Compound; Symmetry; System; Functional; Result; measured
tetragonal TiSb2; I4/mcm; -; DFT (r2SCAN); bulk modulus 94 GPa; bulk modulus 91 GPa (CuAl2-type, resonant ultrasound spectroscopy)
Ag2MgSiS4; Pc; -; DFT (r2SCAN); "modulus of rigidity 17 GPa; Young's modulus 47 GPa"; -
monoclinic Ni2U3Si7; Pm; -; DFT (r2SCAN); average volume per atom 16.7 Å^3/atom; -
orthorhombic Al3Hf2; Fdd2; -; r2SCAN+rVV10; "modulus of rigidity 77 GPa; Young's modulus 192 GPa"; -
rhombohedral La2C; R-3m; (0001) slab; DFT (r2SCAN); workfunction 3.41 eV; -
rhombohedral Hf3N; R-3c; -; DFT (r2SCAN); average volume per atom 17.3 Å^3/atom; -
orthorhombic PdLaGe2; Cmcm; -; DFT (r2SCAN); "elongation of the equilibrium morphology 1.14; flatness of the equilibrium crystal shape 1.05; percentage of total facet area from the dominant form in the equilibrium morphology 48 %; mean specific surface energy of the Wulff polyhedron 1.001 J/m2; formation energy of a 5 nm nanoparticle -0.717 eV per atom; equilibrium morphology sphericity 0.94"; -
tetragonal In2GeTe; I-42d; start: r²SCAN; G₀W₀@r2SCAN; "minimum direct G0W0 band gap (r2SCAN starting point) 0.31 eV; offset of the smallest direct gap above the band gap in G0W0 starting from r2SCAN 0.00 eV"; -